Mn6O7F5 [P1]; r2SCAN+U; hole mass (at 15° from [101]) 3.2 m_e; hole mass (at 23° from the normal to the bc plane) 6.9 m_e; hole mass (at 13° from b) 9.1 m_e
Cu2SnS2 [Pm]; r2SCAN shifted to the HSE06 gap; computed onset above band gap 0.31 eV; onset of direct absorption at 10 per μm 2.22 eV; direct absorption at 589 nm 7.6 per μm; efficiency of an ideal solar cell 0.5 μm thick by direct absorption 23.9 %
YScSe3 [C2]; r2SCAN+rVV10; computed least direct gap 1.75 eV
Co2Pt2O7 [Fd-3m]; r2SCAN+U; elastic constant (C11) 331 GPa; elastic constant (C12) 92.2 GPa; elastic constant (C44) 74.5 GPa
Ca3Rh2Au [P4/mmm]; r2SCAN; field gradient Vzz (Rh) 2.26 ×10²¹ V/m²; field gradient's asymmetry (Rh) 0.00
Ba3Pt2Sb3 [Cmcm]; r2SCAN+rVV10; states at Fermi level with spin-orbit coupling 0.25 per eV per atom
La5Sn2Bi2 [Cmce]; r2SCAN+rVV10; magnetic moment 0.11 μB per atom
ScRh3Si2 [Imma]; r2SCAN; plasma frequency 2.64 eV; rms Fermi velocity 4.65 ×10⁵ m/s; resistivity times mean free path 36.4 ×10⁻¹⁶ Ω m²; lowest plasma frequency 1.77 eV; highest plasma frequency 3.82 eV; resistivity times mean free path along best axis 20.4 ×10⁻¹⁶ Ω m²
LiPaN2 [I41/amd]; r2SCAN shifted to the HSE06 gap; refractive index at long wavelengths 2.59; electronic permittivity 6.71; refractive index at 589 nm 2.75; birefringence at long wavelengths 0.036; birefringence at 589 nm 0.076; Abbe number 12
K2U2MoO10 [P21/c]; r2SCAN; electrons per atom (filled shells, Mo 4d) 3.4; band centre from the valence band top (filled shells, Mo 4d) -4.66 eV; electrons per atom (filled shells, O 2p) 4.6; band centre from the valence band top (filled shells, O 2p) -2.62 eV
CePtAl2 [Cmcm]; r2SCAN; mean Bader basin volume (Ce) 22.5 Å³; mean Bader basin volume (Pt) 35.6 Å³; mean Bader basin volume (Al) 12.5 Å³
ordered Zn3In0.25Ga1.75 [R-3m]; r2SCAN; electrons per atom (filled shells, Zn 3d) 10; band centre from the Fermi level (filled shells, Zn 3d) -7.87 eV; electrons per atom (filled shells, In 5s) 1.5; band centre from the Fermi level (filled shells, In 5s) -4.10 eV; electrons per atom (filled shells, In 5p) 1.9; band centre from the Fermi level (filled shells, In 5p) -4.19 eV
NaLaSeS [R3m]; r2SCAN+rVV10 shifted to the HSE06 gap; onset of direct absorption at 1 per μm 3.61 eV; computed onset above band gap 0.55 eV; onset of direct absorption at 10 per μm 3.63 eV; direct absorption at 589 nm 0.00 per μm; efficiency of an ideal solar cell 0.5 μm thick by direct absorption 0.7 %
Y2Pt3AgAl4 [P-4m2]; r2SCAN; computed band gap with spin-orbit coupling 0.00 eV
TlTaS3 [Pnma]; HSE06; computed band gap 1.10 eV; vs measured: band gap 0.78 eV (chain structure of edge-sharing double octahedra, powder, optical measurement)
Ti3NbSb [P-1], 121Sb Mössbauer spectroscopy; r2SCAN; isomer shift against InSb (Sb) 2.49 mm/s; quadrupole coupling (Sb) -1.37 mm/s; field gradient Vzz (Sb) 3.12 ×10²¹ V/m²; field gradient's asymmetry (Sb) 0.28